Simulation summary

HSE06 hybrid DFT predicts that ordered Zn₀.₅Cd₀.₅Se₀.₂₅S₀.₅Te₀.₂₅ [Cm] has a V/N of 25.7 Å³/atom.
r2SCAN meta-GGA predicts that ZnGaAlS₄ [I-4] has a V/N of 20.9 Å³/atom.
DFT (PBEsol) predicts that MgScAu₂Si₂ [P-6m2] has a DOS within ~0.2 eV of E_F of 0.329 states/eV per atom, a Voigt–Reuss–Hill shear modulus of 59.16 GPa, an E_Hill of 151.3 GPa, a C11 of 225.8 GPa, a C12 of 98.24 GPa and a C13 of 66.58 GPa.
DFT (PBEsol) gives PbZnSSe [P3m1] (remark: doubtful) an average ε_∞ of 9.658, a directionally averaged lattice thermal conductivity κ_L at room temperature of 3.205 W/(m K), a κ_L (⊥ c, 300 K) of 3.572 W/(m K), a κ_L along the c axis at room temperature of 2.472 W/(m K), a directionally averaged lattice thermal conductivity at room temperature without isotope scattering of 3.243 W/(m K) and a long-wavelength refractive index n_∞ averaged over polarisation directions of 3.108.
HLE16 predicts that Ca₂VO₃ [Immm] (+1.6% [010] uniaxial strain, lateral dimensions fixed) has a net magnetization of 0.00 μB per atom.
DD-r²SCANH gives GdCuO₂ [P6₃/mmc] (-3% biaxial (0001) strain at constant perpendicular cell length) a net magnetization of 1.75 μB per atom.
TASK predicts that CdGa₂SiO₆ [P-3m1] has a hole conductivity effective mass (directional harmonic mean) of 1.394 m_0.
MS2 predicts that Y₂PtAl₃ [R-3m] has a formation energy from the elements of -0.83 eV/atom.
SevenNet-0 (machine-learned potential) gives CaZrN2 [R-3m] (at 12 GPa) a V/N of 12.6 Å³/atom.
MACE-MPA-0 (machine-learned potential) predicts that C15 YIr2 [Fd-3m] has a V/N of 18.2 Å³/atom. Measurements on it find a volume of 17.75 Å³/atom (diffraction).
TPSS gives Hf2Ti2Se5S3 [P1] (remark: doubtful: it includes the strain energy of another functional's geometry) a formation energy from the elements of -1.34 eV/atom.
DFT (PBEsol) predicts that Ti₃Mo₃Al₂ [Pmm2] (remark: without LO-TO splitting) has a highest-frequency Γ mode without LO–TO splitting of 346 1/cm.
r2SCAN meta-GGA predicts that hexagonal close-packed Lu ((11-20) biaxial strain, ε = +2%) has a DOS within ~0.2 eV of E_F of 1.728 states/eV per atom, a mean Fermi velocity ⟨v_F⟩ of 2.878 10⁵ m/s, a direction-averaged Drude plasma frequency of 3.959 eV, a direction-averaged ρλ of 10.24 10⁻¹⁶ Ω m², a ΔE vs. the undeformed cell of 7.537 meV per atom and a mean biaxial stress (tension positive) of 1.849 GPa.
DFT-LDA predicts that CaZn₃SeTeS₂ [Pmm2] has a m_e* of 0.19 m_0.
TASK gives Sn₂GeS₅Se [P3m1] a hole conductivity effective mass (directional harmonic mean) of 0.533 m_0.
DFT (PBEsol) predicts that Y4Cu2LiAgC2 [I4/mmm] has a calculated bandgap of 0.00 eV.
SG4 gives LiCuTe [F-43m] a calculated direct gap E_g,dir of 1.066 eV.
SOGGA predicts that RhNiZn₂ [I4/mmm] has a V/N of 12.3 Å³/atom.
DFT (PBEsol) gives CrS2 [Pa-3] (remark: without LO-TO splitting) a highest-frequency Γ mode without LO–TO splitting of 348 1/cm.
rev-vdW-DF2 gives CaPdN [P4/mmm] a formation energy from the elements of -0.67 eV/atom.
DFT (PBEsol) predicts that CsGaAsH [P3m1] (remark: doubtful: two programs disagree under PBEsol) has an average ε_∞ of 8.612 and a long-wavelength refractive index n_∞ averaged over polarisation directions of 2.935.
r2SCAN meta-GGA predicts that MgMoPt₆ [P4/mmm] has a formation energy from the elements of -0.48 eV/atom.
r²SCAN0 predicts that CaFeOS [Cmc2₁] has a V/N of 17.4 Å³/atom. Measurements on CaFeOS (P63mc) find a volume of 17.29 Å³/atom (293 K, diffraction).
DFT (PBEsol) gives Y₂NS [R3m] a direction-averaged ρλ of 18.36 10⁻¹⁶ Ω m², a resistivity–mean free path product in the basal plane of 13.86 10⁻¹⁶ Ω m², an out-of-plane (c-axis) ρλ product of 52.28 10⁻¹⁶ Ω m², a VRH Poisson's ratio of 0.233, a polycrystalline longitudinal sound velocity of 6.624 km/s and a transverse sound velocity v_t of the polycrystalline aggregate of 3.911 km/s.
optB88-vdW predicts that LaTaNbAu2 [I-4m2] has a formation energy from the elements of -0.13 eV/atom.
DFT (PBEsol) gives NaNbSe₂ [P6₃/mmc] a unit cell dimension a of 3.517 Å, a lattice parameter c of 14.92 Å, a density ρ of 5.692 g cm⁻³ and a nearest-neighbor distance averaged over all atoms of 2.684 Å. In experiments on it, a = 3.476, c = 15.366 Å (diffraction).
r²SCAN+D4 gives AuF₂ [Cmce] (+2% [001] uniaxial strain) a V/N of 15.2 Å³/atom.
rVV10 predicts that WS₃ [P4/ncc] has a formation energy from the elements of -0.43 eV/atom.
r2SCAN meta-GGA predicts that RbScTe₂ [P6₃/mmc] has a wavenumber of the lowest-lying optical phonon at the Brillouin zone centre (negative if imaginary) of 30.86 1/cm, a directionally averaged lattice thermal conductivity κ_L at room temperature of 2.490 W/(m K), a κ_L (⊥ c, 300 K) of 2.838 W/(m K), a κ_L along the c axis at room temperature of 1.794 W/(m K) and a directionally averaged lattice thermal conductivity at room temperature without isotope scattering of 2.521 W/(m K).
DFT (PBEsol) gives NbMoV₄ [I-4m2] a V/N of 14.3 Å³/atom.
DFT-LDA predicts that MoW₂Co [Ama2] has a DOS within ~0.4 eV of E_F of 1.226 states/eV per atom, a spin polarisation in the vicinity of the Fermi level of -5.05 % and a largest on-site spin moment of 0.412 Bohr magnetons.
DFT (PBEsol) gives BeInAlSe₂S₂ [C2] a formation energy from the elements of -0.80 eV/atom.